First-principles data

According to r2SCAN, Ag2CdGeTe2S2 [C2] has a cell volume per atom of 27.1 Å3/atom.
According to r2SCAN+rVV10, ScGeTe4 [Cmc21, No. 36] has a cell volume per atom of 29.7 Å3/atom.
At the r2SCAN level, oxyvanite (V3O5) shows a cell volume per atom of 10.1 Å3/atom. Experiment gives V3O5 (C2/c) a volume of 10.17 Å³/atom (diffraction).
According to r2SCAN+D4, As2Te2S [R-3m, No. 166] has a cell volume per atom of 25.8 Å3/atom.
According to r2SCAN, SnSc2Sb [Cmcm, No. 63] has a cell volume per atom of 24.7 Å3/atom.
At the r2SCAN level, AlLaBaO4 [P212121, No. 19] shows a cell volume per atom of 14.9 Å3/atom.
At the r2SCAN level, CeB2C [R-3m, No. 166] shows a cell volume per atom of 11.9 Å3/atom. When CeB2C (R-3m) is measured, the volume is 11.85 Å³/atom (diffraction).
At the r2SCAN level, Ir2Y6O [P21/c, No. 14] shows a cell volume per atom of 23.6 Å3/atom.